[PBE] K₃NbO₈ (space group I-42m, no. 121): mass per unit volume = 2.925 g/cm³, mean NN distance = 1.859 Å, unit-cell edge length a = 6.899 Å, lattice parameter c = 8.067 Å, mean distance between the K site and its first-shell neighbors = 2.987 Å; vs observed: a = 6.803 Å (powder X-ray diffraction)
[r2SCAN] Bi₃Sb₅ (space group Cm, no. 8), Cm configuration, 42% heteroatomic pairs (remark: doubtful: it includes the strain energy of another functional's geometry): relative energy vs. R3m ordering = 10.25 meV per atom
[PBE+D3(BJ)] HfSSe (space group P3m1), -2.4% biaxial strain in the (0001) plane: strain energy = 14.50 meV per atom, average in-plane normal stress (+ tensile, − compressive) = -4.080 GPa
[PBE] DyCo₆In₆ (space group P6/mmm, no. 191): formation energy from the elements = 0.01 eV/atom
[PBE] YAuCu₄ (space group F-43m, no. 216), under biaxial strain of +1.5% in the (001) plane: D(E) averaged from about 0.2 eV below to about 0.2 eV above E_F = 0.554 states/eV per atom, strain energy = 2.524 meV per atom, average in-plane normal stress (+ tensile, − compressive) = 2.049 GPa
[rigid-ion Morse (force field)] Ba2ZrTiO6 (space group Fm-3m), +2% uniaxial strain along [001]: strain energy = 2.901 meV per atom, axial stress under uniaxial loading (tensile positive) = 3.291 GPa
[PBE] CaLaPd₄Ge₄ (space group C2/m, no. 12), uniaxial strain ε = +1.5% along [010]: D(E) averaged from about 0.2 eV below to about 0.2 eV above E_F = 0.520 states/eV per atom
[LDA] CuSbTe₂ (space group R3m, no. 160), under an applied pressure of 2 GPa: volume = 29.2 Å3/atom
[WC] FePtPdNi (space group Pmmm, no. 47), uniaxial strain ε = +1% along [010]: D(E) averaged from about 0.2 eV below to about 0.2 eV above E_F = 0.865 states/eV per atom, Fermi velocity averaged over the Fermi surface = 3.147 10⁵ m/s, spin polarisation near the Fermi level = -53.16 %, largest on-site spin moment = 3.151 μB
[PW91] Pb2SSe (space group R-3m): formation energy from the elements = -0.64 eV/atom
[SevenNet-l3i5 (machine-learned potential)] Pd₂NiSi₆ (space group Immm, no. 71): K_0 = 140 GPa
[SevenNet-l3i5 (machine-learned potential)] PbSn₂Se₃ (space group P-3m1, no. 164), uniaxial strain ε = -1.5% along [0001]: volume = 28.5 Å3/atom